Q: What does HSE06 give for chalcopyrite MgSiAs2 (biaxially strained by -1.5% in the (100) plane)?
A: The volume is 22.9 Å³ per atom.

Task: estimate the HSE06 result for Pt3Ni5Ge3Si5 in #8 (external pressure of 3 GPa).
Answer: volume 13.3 Å³ per atom

Q: What does PET-MAD-S 1.6 (machine-learned potential) give for Sn2GeSeTe2 in #156 (biaxially strained by -1% in the (0001) plane)?
A: The volume is 29.6 Å³ per atom.

Task: estimate the PET-OMat-S (machine-learned potential) result for PtAu2Fe4 in #65.
Answer: volume 14.6 Å³ per atom

Task: estimate the PBEsol result for BaIrRh2In4 in #166 (biaxially strained by +3% in the (11-20) plane).
Answer: volume 22.9 Å³ per atom

Task: estimate the r2SCAN+SOC result for CsCl-type PbTe (external pressure of 3 GPa).
Answer: volume 29.6 Å³ per atom
As measured, PbTe (Fm-3m) at ambient pressure has a volume of 29.18 Å³/atom (diffraction).

Task: estimate the LDA result for BiAsS3 in R3m.
Answer: volume 21.7 Å³ per atom

Q: What does PBEsol give for RaSrCaFeS6 in #216 (non-spin-polarized)?
A: The volume is 22.4 Å³ per atom.

Q: What does r2SCAN give for Mg5HgSSe5 in R3?
A: The volume is 26.1 Å³ per atom.

Q: What does vdW-DF3-opt2 give for Zr5Se8 in R-3m?
A: The volume is 23.3 Å³ per atom.

Task: estimate the PBEsol result for Si2GeSn in #10 (biaxially strained by +1% in the (010) plane).
Answer: volume 24.3 Å³ per atom

Q: What does PBEsol give for TiIr2Ni in #119?
A: The volume is 13.3 Å³ per atom.